formula, space group, case, lab value, functional, volume per atom [Å³/atom]
elpasolite InNaK2F6, -, -, -, r²SCAN, 15.6
PbSrF6, "R-3, no. 148", -, PbSrF6 (P42/mmc): volume 15.20 Å³/atom (diffraction), r²SCAN+rVV10, 16.8
Sn7Al3, "C2/m, no. 12", -, -, r²SCAN, 30.5
Hf3Lu2Ba3O12, "P2_1/m, no. 11", spin-restricted, -, HSE, 14.6
NaAg3O2, Ibam, -, volume 16.00 Å³/atom (diffraction), HSE, 16.3
IrRu3NaO8, "Cm, no. 8", -, -, r²SCAN, 11.1
ThO2, P4/nmm, -, ThO2 (Fm-3m): volume 14.57 Å³/atom (diffraction), HSE, 13.8
La2Pt2Al, P4/mbm, -, -, r²SCAN, 23.8
SnNb7, "Im-3m, no. 229", -, -, GGA-PBE, 18.5
Sc3Cl4, "P2_1/m, no. 11", -, -, r²SCAN, 25.1
Mg2B6O11, "C2, no. 5", -, -, r²SCAN0, 7.6
Cs12Cr5O16F7, R3, -, -, HSE, 24.5
ZrTlSe2, "P6_3/mmc, no. 194", -, -, r²SCAN, 26.5
CrZrP, "I4/mmm, no. 139", -, -, r²SCAN, 15.5
WIrB4, Pmmn, no spin, -, r²SCAN, 9.3
LaRe2Si2, Imma, -, volume 18.08 Å³/atom (diffraction), r²SCAN, 18.5